| Compound | Space group | Case | Functional | Remark | Result | measured |
|---|---|---|---|---|---|---|
| triclinic C18H24K2O8S2 | P-1 | - | r2SCAN+rVV10 | - | band gap pressure coefficient -30.7 meV/GPa; calculated band gap volume deformation potential 0.48 eV; calculated direct-gap volume deformation potential a_V 0.69 eV; bulk modulus 15.7 GPa | - |
| triclinic C8H24N4O20P4 | P-1 | - | r2SCAN+rVV10 | - | energy above the hull (EAH) 91 meV/atom; cohesive energy 4.55 eV per atom; ρ 1.90 g/cm3 | - |
| rhombohedral LaSrTeSe | R3m | - | r2SCAN+rVV10 | - | DOS at E_F 0.48 per eV per atom | - |
| tetragonal europium palladium aluminum silicide EuPdAl4Si2 | P4/mmm | - | r²SCAN | - | 450 nm reflectance 53 %; 550 nm reflectance 51 %; 633 nm reflectance 51 %; 650 nm reflectance 51 % | - |
| tetragonal GdCmV2O8 | I-4m2 | - | r2SCAN shifted to the HSE06 gap | - | n(0) 2.05; ε_∞ 4.19; n at 589 nm 2.10; Δn (long-wavelength limit) 0.147; double refraction for 589 nm light 0.158; Abbe number (ν_d) 29 | - |
| monoclinic potassium lead osmium oxide KPb2OsO6 | P21/c | - | r²SCAN | - | heat of formation -1.32 eV per atom | - |
| orthorhombic copper silicide Cu5Si | Cmmm | - | r²SCAN | - | color coordinate L* 81; a* (CIELAB colour) 6; CIELAB b* (+ yellow, − blue) 11; chroma (C*_ab) 12 | - |
| orthorhombic C13H14Cl2CoN2 | Imm2 | - | r2SCAN+rVV10 | - | m*_DOS (electrons) 19 m₀; effective density of states in the conduction band at room temperature 2e+21 cm^-3; separation between the lowest conduction band and the next one of the same spin 0.01 eV; hole effective mass 1.7 m₀; density of states effective mass of holes 3.5 m₀; N_v at room temperature 1.7e+20 cm^-3 | - |
| rhombohedral Rh-Pd-Au-In compound RhPd2AuIn4 | R-3m | - | r²SCAN | - | ε_2^inter(0.5 eV) 38; ε_2^inter(0.75 eV) 16; ε_2^inter(1 eV) 19; ε_2^inter(1.25 eV) 17; ε_2^inter(1.5 eV) 13; ε_2^inter(2 eV) 11 | - |
| orthorhombic calcium zinc oxide Ca3ZnO4 | Cmmm | - | r²SCAN | - | bulk/shear modulus ratio 2.18; longitudinal sound velocity 7.09 km/s; shear sound velocity 3.79 km/s; average speed of sound 4.23 km/s; Debye temperature θ_D 540 K; κ_min 1.5 W/(m·K) | - |
| orthorhombic ZrSeI | Pmmn | - | r2SCAN+rVV10 | - | occupation n_4d per Zr atom 3.0; occupation n_4p per Se atom 4.5; DOS-weighted average of E − E_F over occupied Se 4p states -4.32 eV; occupation n_5p per I atom 5.2; DOS-weighted average of E − E_F over occupied I 5p states -3.33 eV | - |
| orthorhombic Ir-Ga compound IrGa3 | Cmcm | - | r²SCAN | - | heat of formation -0.39 eV per atom | IrGa3 (P42/mnm): formation enthalpy -165 kJ/mol (298 K, direct synthesis calorimetry) |
| monoclinic OsSbS | P21/c | 121Sb Mössbauer resonance | r²SCAN | - | δ_IS (Sb, rel. to InSb) 0.21 mm/s; nuclear quadrupole coupling constant of antimony -17.47 mm/s; main component V_zz of the EFG tensor at Sb 39.9 ×10²¹ V/m²; electric field gradient asymmetry η at the antimony nucleus 0.13 | - |
| cubic NdK2IO6 | Fm-3m | - | HSE | 4f levels left out | calculated band gap E_g 4.23 eV | - |
| hexagonal Hf-Pd-Sn compound Hf6PdSn2 | P-62m | - | r²SCAN | - | shortest Hf–Pd distance 2.68 Å; shortest Hf–Sn distance 2.99 Å | - |
| K3CuF7 | P4/mbm | - | r²SCAN | - | DOS at E_F 0.61 per eV per atom | - |
| rhombohedral La-Ni-Ru compound La2NiRu3 | R-3m | - | r²SCAN | - | modulus of elasticity in shear 27.6 GPa; modulus of elasticity in tension 77.8 GPa; Poisson coefficient 0.41; ρ 9.73 g/cm3; bulk modulus 139 GPa; universal anisotropic index 1.1 | - |
| triclinic Co-Pd-Pt compound Co2Pd2Pt5 | P-1 | - | r²SCAN | - | saturation magnetic polarisation J_s 0.61 T; spin polarization at E_F -48 % | - |
| tetragonal Sr-Pd-Ag-In compound Sr2Pd3AgIn4 | P-4m2 | - | r²SCAN | - | Sr 4d contribution to N(E_F) in states per eV per Sr atom 0.49; Pd 4d contribution to N(E_F) in states per eV per Pd atom 0.21; Ag 4d contribution to N(E_F) in states per eV per Ag atom 0.059; In 5s contribution to N(E_F) in states per eV per In atom 0.077; In 5p contribution to N(E_F) in states per eV per In atom 0.63 | - |
| tetragonal Ag-Al compound Ag3Al | I4/mmm | - | r²SCAN | - | mean net atomic charge of Ag from Bader analysis -0.34 e; mean net atomic charge of Al from Bader analysis 1.03 e | - |
| Y2AlS | Cmcm | - | r²SCAN | - | real part of the dielectric function at 633 nm -2.5; ε″(633 nm) 11 | - |
| orthorhombic Cs5P2I2 | Cmce | - | r2SCAN+rVV10 | - | nearest-neighbour spacing d(P–P) 2.16 Å; shortest Cs–P distance 3.59 Å; shortest Cs–I distance 3.77 Å | - |
| Zr5Ni2Sb | I4/mcm | - | r²SCAN | - | nearest-neighbour spacing d(Ni–Ni) 2.53 Å; shortest Zr–Ni distance 2.65 Å; shortest Zr–Sb distance 3.05 Å | - |
| tetragonal Hf-Ni-Ga compound HfNiGa2 | I4mm | - | r²SCAN | - | calculated band gap E_g 0.00 eV | - |
| Tl4Nb2S11 | P-1 | - | r2SCAN+rVV10 | - | E(VB) − E(VB−1) 0.05 eV | - |
| orthorhombic calcium nickel germanide Ca2NiGe3 | Fmmm | - | r²SCAN | - | ħω_p 3.38 eV; RMS Fermi velocity 4.92 ×10⁵ m/s; λ × ρ_0 22.2 ×10⁻¹⁶ Ω m²; ω_p,min 2.36 eV; largest intraband plasma frequency 3.97 eV; ρ_0λ along the best axis 16.8 ×10⁻¹⁶ Ω m² | - |
| AgBi3Se5 | C2/m | - | HSE | - | calculated band gap E_g 0.75 eV | - |
| monoclinic lead chromium chloride Pb2CrCl6 | P21/c | - | r2SCAN+U+rVV10 | - | magnitude of the spin contribution to the chromium magnetic moment in the presence of SOC 3.45 μB | - |
| rhombohedral chromium vanadium oxide CrVO3 | R-3 | - | r2SCAN+U | - | abs(C_Q) for V 9.69 MHz; highest ν_NQR(V) 2.08 MHz; main component V_zz of the EFG tensor at O -4.00 ×10²¹ V/m²; electric field gradient asymmetry η at the oxygen nucleus 0.27; abs(C_Q) for O 2.47 MHz; highest ν_NQR(O) 0.731 MHz | - |
| orthorhombic Ca-Pd-Bi compound Ca3Pd4Bi8 | Pbam | - | r2SCAN+rVV10 | - | bulk modulus K 58 GPa | - |
| trigonal potassium sodium zinc fluoride K3Na2ZnF9 | P-3m1 | - | r²SCAN | - | ħω_p 0.74 eV; RMS Fermi velocity 0.57 ×10⁵ m/s; λ × ρ_0 58.0 ×10⁻¹⁶ Ω m²; ω_p,min 0.27 eV; largest intraband plasma frequency 0.89 eV; ρ_0λ along the best axis 41.7 ×10⁻¹⁶ Ω m² | - |
| orthorhombic titanium aluminum nitride Ti4AlN2 | Cmcm | - | r²SCAN | - | elastic tensor component C44 106 GPa; elastic tensor component C55 146 GPa; elastic tensor component C66 167 GPa | - |